Simulation summary

CHf₂N₂Nb (space group #44) | GGA-PBE | formation enthalpy -1.35 eV atom⁻¹
As₂HgO₆ (space group #162) | r2SCAN+rVV10 | volume 11.4 Å³ per atom; vs measured: volume = 11.28 Å³/atom (293 K, diffraction)
NaVNbO4 (space group C2) | PBE+U | unit cell dimension a 9.456 Å | lattice constant b 9.272 Å | c-axis lattice parameter 8.307 Å | interaxial angle β in the conventional cell 90.70 deg
Mg6ZnO7 (space group R-3m), -0.75% biaxial strain in the (10-10) plane | rigid-ion Morse (force field) | volume 9.4 Å³ per atom
O₅WZr (space group #107) | r²SCAN | computed minimum vertical band gap 1.741 eV
Pb₂FeTaO₆ (lead ferrotantalate) (space group #225) | vdW-DF-C09 (remark: doubtful: the gap is so narrow that the bands may be crossed or inverted) | computed electronic band gap 0.08 eV
Al₃As₂P (space group #156), under biaxial strain of +0.5% in the (0001) plane | PBE+D3(BJ) | computed minimum vertical band gap 2.120 eV
ZnAl2S4 (space group Fd-3m), +0.8% uniaxial strain along [110] | GGA-PBE | computed electronic band gap 2.39 eV; vs measured: unstrained ZnAl2S4 (Fd-3m): band gap = 3.5 eV (single crystal, 300 K, optical absorption edge)
AlAs₅Ga₃In (space group #160) | GGA-PBE | unit cell dimension a 4.124 Å | c-axis lattice parameter 50.62 Å | ρ_calc 4.847 g/cm^3 | mean nearest-neighbour (NN) spacing 2.501 Å
O₅TiW (space group #107) | GGA-PBE (remark: doubtful) | effective mass of electrons 0.38 m_0
zinc orthosilicate phase II, uniaxial strain ∥ [001]: +3.6%, transverse dimensions constant | GGA-PBEsol | effective mass of electrons 0.32 m_0
zinc blende mercuric selenide (space group #216) | MS2 (remark: doubtful: it includes the strain energy of another functional's geometry) | formation enthalpy -0.18 eV atom⁻¹; vs measured: formation enthalpy = -10.4 kcal/mol (298 K)
CMoSiTa (space group #160) | GGA-PBEsol | density of states within about 0.2 eV of the Fermi energy 0.765 states/eV per atom | ⟨vF⟩ 3.919 10⁵ m/s
ordered Ge₀.₁₂₅Si₀.₈₇₅C (space group #156) | DFT-LDA | effective mass of electrons 0.41 m_0
Co₂Ga₁₀OsSc₂ (space group #127) | GGA-PBE | formation enthalpy -0.40 eV atom⁻¹
CaGa₂P₂ (space group #194), 1 GPa | PET-OMAD-S (machine-learned potential) | volume 20.2 Å³ per atom